First-principles data

AsTeI in Pc, no. 7 by r2SCAN+rVV10 → E_form -0.1 eV per atom
Sc2TaN3 in P63/mmc by DFT-r2SCAN → E_form -2.0 eV per atom
LiMoO3 in Pnma, no. 62 by DFT-r2SCAN → volume per atom 10 Å³/atom
Cs2HfCl6 in P-3m1, no. 164 by DFT-r2SCAN → bulk modulus (K) 14 GPa, modulus of elasticity in shear 8 GPa, elastic modulus 19 GPa
Cu5AuTa2Se8 in P-42m, no. 111 by r2SCAN+rVV10 → D_calc 6.85 g/cm³, energy above the convex hull of competing phases 14 meV per atom, cohesive energy (E_coh) 4.45 eV per atom
NiPtInSb in P3m1, no. 156 by DFT-PBEsol → ρ(300 K) with SOC for 8 nm × 8 nm wire 14.7 micro-ohm cm
Sr2GeSe4 in Ama2, no. 40 by DFT-PBEsol → volume per atom 28 Å³/atom [lab value: volume = 28.70 Å³/atom (diffraction)]
PdSBrCl in P-1, no. 2 by the Bethe-Salpeter equation (on r2SCAN's bands) → total oscillator strength f_tot of the first bright exciton 0.22 per nm³, singlet–triplet energy gap ΔEST 284.4 meV, polarization-maximized oscillator strength of the lowest bright excitonic transition 0.7 per nm³, lowest singlet exciton binding energy from the Bethe–Salpeter equation 0.620 eV, E(first bright exciton) − E(S1) 262 meV